Simulation summary

When AlSb is calculated with HSE06@PBE, the theoretical minimum vertical band gap is 1.934 eV. Measurements on it find a smallest direct gap of 2.3 eV.

We ran r2SCAN+rVV10 on a neutral Sn monovacancy (V_Sn) (site 3 of 3) in Sn3S2Se4 (space group P3m1, no. 156) (36-atom simulation cell) and found that its theoretical largest Eg near the Fermi energy is 0.365 eV and its theoretical energy separation between the highest filled and lowest empty states is 0.365 eV.